SevenNet-l3i5 (machine-learned potential) predicts that UCuGa (P-62m) (remark: doubtful: it relaxed to a cell whose proportions differ from the given one's by over 8%) has a formation energy of -0.04 eV per atom.
PBEsol predicts that Fe4Pt4Ni (I4/mmm) (at 4 GPa) has a density of states N(E) averaged over approximately EF ± 0.2 eV of 1.041 states/eV per atom, a spin polarisation near the Fermi level of -47.90 % and a largest atomic spin magnetic moment of 2.834 Bohr magnetons.
WC gives SrPbTe2 (P4/mmm) a calculated lowest direct band-gap energy E_dir of 1.036 eV.
HSE06 gives Ti2C (P-3m1) a formation energy of -0.75 eV per atom.
r²SCAN+D3(BJ) gives CBr3F (Pnma) (at 1.5 GPa) a maximum first-shell bond length around fluorine of 1.339 Å and a relative change in volume ΔV/V0 of -10.94 %.
MACE-MPA-0 (machine-learned potential) predicts that In5Ga2Sb7 (R3m) has an elastic stiffness constant C44 of 16.28 GPa, a VRH Poisson's ratio of 0.306, a HV (empirical estimate) of 2.873 GPa, a vL (polycrystal) of 3.546 km s⁻¹, a vt (polycrystal) of 1.875 km s⁻¹ and a Debye temperature (elastic) of 192.0 K.
PBEsol+D3(BJ) gives NbPt3 (Pm-3m) a formation energy of -0.54 eV per atom.
MACE-MPA-0 (machine-learned potential) gives YPtPdIn (P63mc) a VRH shear modulus G of 38.46 GPa, a Hill Young's modulus EH of 102.6 GPa, an elastic stiffness constant C11 of 160.2 GPa, an elastic stiffness constant C12 of 80.62 GPa, an elastic stiffness constant C13 of 73.23 GPa and an elastic stiffness constant C33 of 155.4 GPa.
r2SCAN predicts that ordered LaTa0.5Nb0.5O4 (P-1) has a hole eff. mass (directional harmonic avg.) of 1.938 m₀.
LDA gives In4GaP4Bi (R3m) (remark: doubtful: it includes the strain energy of another functional's geometry) a formation energy of -0.13 eV per atom.
In experiments on CdSe (P63mc), the volume is 28.05 Å³/atom (diffraction). LAK predicts that cadmoselite (CdSe) has a volume per atom of 30.5 Å³/atom.
HISS gives C18H12N4 (P-1) (at 0.5 GPa) a calculated bandgap of 2.54 eV.
LDA predicts that AlSbSe (P21/m) (on the lattice of AlAsSe) (remark: doubtful: the gap is so narrow that the bands may be inverted) has a hole eff. mass (directional harmonic avg.) of 0.594 m₀.
r2SCAN gives LaLuAl2O6 (P4/mmm) (at 3 GPa) (remark: doubtful) a hole eff. mass (directional harmonic avg.) of 0.865 m₀.
PBEsol predicts that Pd6CoAl2 (Fmmm) (-2% biaxial strain in the (001) plane) has a calculated bandgap of 0.00 eV.
r2SCAN gives y-Y2Si2O7 (remark: doubtful) a hole eff. mass (directional harmonic avg.) of 4.470 m₀.
r2SCAN gives Ta4Co7Ag (R-3m) (-3% uniaxial strain along [1-100]) a magnetization M of 0.92 μB per atom.
PBEsol predicts that Hf3Zr2TiPd6 (Cmm2) has a volume per atom of 17.5 Å³/atom.
PBEsol+DMFT predicts that Ti2NbSiGe5 (C2) has a largest local d moment surviving at long times in the paramagnet of 0.073 Bohr magnetons, a largest unscreened (instantaneous) d-shell local moment of 1.726 Bohr magnetons and a quasiparticle mass enhancement 1/Z of 1.099.
r²SCAN+rVV10 gives a sheet of HfSn2Te6 (remark: doubtful) a density of states N(E) averaged over approximately EF ± 0.2 eV of 0.325 states/eV per atom.
LDA predicts that F (Fmmm) has a hole eff. mass (directional harmonic avg.) of 1.524 m₀.
PET-OMat-S (machine-learned potential) gives ZrSi4C5 (R3m) a formation energy of -0.11 eV per atom.
MACE-MPA-0 (machine-learned potential) predicts that TaMnPd6 (P4/mmm) has an elastic stiffness constant C44 of 105.0 GPa, a VRH Poisson's ratio of 0.300, a vL (polycrystal) of 5.106 km s⁻¹, a vt (polycrystal) of 2.727 km s⁻¹ and a Debye temperature (elastic) of 363.9 K.
EAM (force field) gives Ti2Al7 (Fmmm) (remark: without LO-TO splitting) a top zone-centre optical mode of 375 1/cm.